berdesinskiite (TiV2O5); GGA-PBE; mean atomic volume: 10.5 Å³/atom
Ba(OH)2 in Cc; r²SCAN; formation energy per atom: -1.92 eV per atom; vs experiment: Ba(OH)2 (phase not stated): formation enthalpy -946.4 kJ/mol (298 K)
CsTl4BrCl4 in P-3m1; HSE; computed E_gap: 3.35 eV
NpO2F2 in R-3m; r2SCAN+rVV10; maximum local moment m_max: 0.75 μB; volume magnetization μ0M: 0.00 T; lowest energy among non-FM spin configurations, referenced to FM: -1 meV per magnetic atom
BaGeF6 in R-3m; HSE; computed E_gap: 8.51 eV
fcc Ir in Fm-3m; GGA-PBE; formation energy per atom: 0.00 eV per atom
PbCdOCl2 in Pnma; r²SCAN; mass density: 6.15 g/cm³; cohesive energy: 3.14 eV per atom
double perovskite LiLa2MoO6; r²SCAN; mass density: 6.32 g/cm³; E_compound − E_competing phases: 16 meV/atom; cohesive energy: 6.22 eV per atom
B20 AuBe; r²SCAN; mean atomic volume: 12.9 Å³/atom; vs experiment: volume 12.71 Å³/atom (diffraction)
FeI2 in P-3m1; GGA-PBE; formation energy per atom: -0.10 eV per atom; vs experiment: formation enthalpy -27.8 kcal/mol, or -0.402 eV/atom (298 K)
AgHgMnI5 in P21, transition: Néel; r2SCAN linear response; T_N^MFA (linear response): 108 K; Weiss constant θ from linear-response Jij: -121 K; width of the magnon spectrum calculated by linear response: 11 meV; magnon velocity from linear response: 6.1 km s⁻¹
CaNi2Si2 in I4/mmm; r2SCAN+rVV10; mass density: 4.73 g/cm³; cohesive energy: 4.99 eV per atom; Fermi-level density of states: 0.538 per eV per atom